Calculated properties

compound, space group, system, experiment, theory, result
In4Se3S, No. 156, -, -, PBE+D3(BJ), lattice constant a 3.999 Å; lattice constant c 16.48 Å; density 5.298 g/cm³; mean distance to the nearest neighbour 2.630 Å; shortest distance from Se to its first shell of neighbours 2.650 Å; longest distance from Se to its first shell of neighbours 2.653 Å
HfMoO5, Pm, +1.5% biaxial strain in the (001) plane, -, DFT-PBE, lattice constant a 4.035 Å; lattice constant b 3.850 Å; lattice constant c 6.539 Å; density 5.881 g/cm³; mean distance to the nearest neighbour 1.893 Å; shortest distance from Hf to its first shell of neighbours 1.984 Å
Ga4P2AsSb, No. 25, +2% (100) biaxial strain, -, DFT-PBE, lattice constant a 4.022 Å; lattice constant b 8.286 Å; lattice constant c 5.850 Å; density 4.579 g/cm³; mean distance to the nearest neighbour 2.477 Å; shortest distance from P to its first shell of neighbours 2.439 Å
CaMgZn4As4, No. 10, -2.4% (001) biaxial strain, -, DFT-PBEsol, lattice constant a 6.636 Å; lattice constant b 3.987 Å; lattice constant c 7.155 Å; density 5.488 g/cm³; mean distance to the nearest neighbour 2.549 Å; shortest distance from Zn to its first shell of neighbours 2.457 Å
Nb4AsP3, No. 5, -, -, DFT-PBE, lattice constant a 4.775 Å; lattice constant b 11.50 Å; lattice constant c 4.775 Å; density 6.832 g/cm³; mean distance to the nearest neighbour 2.547 Å
Si5C3Ge2, P3m1, -, -, DFT-PBEsol, lattice constant a 3.060 Å; lattice constant c 16.66 Å; density 3.954 g/cm³; mean distance to the nearest neighbour 2.087 Å
Si2CGe, No. 156, -, -, DFT-PBEsol, lattice constant a 3.439 Å; lattice constant c 11.77 Å; density 3.880 g/cm³; mean distance to the nearest neighbour 2.057 Å
In3AlGaAs5, No. 8, +0.5% uniaxial strain parallel to [010], -, DFT-PBEsol, lattice constant a 21.70 Å; lattice constant b 4.202 Å; lattice constant c 5.904 Å; density 5.228 g/cm³; mean distance to the nearest neighbour 2.511 Å; shortest distance from Al to its first shell of neighbours 2.453 Å
Co2NiNb2O8, No. 15, -, -, PBE+U, lattice constant a 19.15 Å; lattice constant b 5.983 Å; lattice constant c 5.178 Å; β of the conventional cell 91.10 °
CuAlCr4S8, No. 216, +2% uniaxial strain parallel to [111], "unstrained CuAlCr4S8 (cubic breathing pyrochlore (A-site ordered spinel), F-43m): a = 9.903 Å (25 K, powder XRD)", DFT-PBE, lattice constant a 9.994 Å; density 3.695 g/cm³; mean distance to the nearest neighbour 2.327 Å; shortest distance from Al to its first shell of neighbours 2.297 Å; longest distance from Al to its first shell of neighbours 2.317 Å; mean transverse strain -0.535 %
Al5P4As, No. 82, -, -, DFT-PBEsol, lattice constant a 8.714 Å; lattice constant c 5.512 Å; density 2.648 g/cm³; mean distance to the nearest neighbour 2.377 Å; shortest distance from P to its first shell of neighbours 2.369 Å; longest distance from P to its first shell of neighbours 2.374 Å
Zr2V3Pb4, No. 193, -, -, DFT-PBE, lattice constant a 8.612 Å; lattice constant c 6.023 Å
Er5Fe2B7, No. 65, -, -, DFT-PBE, lattice constant a 7.898 Å; lattice constant b 14.13 Å; lattice constant c 3.780 Å
Cu3MnFe2O6, No. 2, -, -, PBE+U, lattice constant a 2.903 Å; lattice constant b 5.757 Å; lattice constant c 8.087 Å
SnSSe, No. 156, -, -, PBE+D3(BJ), lattice constant a 3.746 Å; lattice constant c 11.83 Å; density 5.305 g/cm³; mean distance to the nearest neighbour 2.653 Å
Al7PAs6, No. 160, -1.2% uniaxial strain parallel to [0001], -, DFT-PBE, lattice constant a 4.038 Å; lattice constant c 68.22 Å; density 3.462 g/cm³; mean distance to the nearest neighbour 2.448 Å; shortest distance from As to its first shell of neighbours 2.462 Å; longest distance from As to its first shell of neighbours 2.470 Å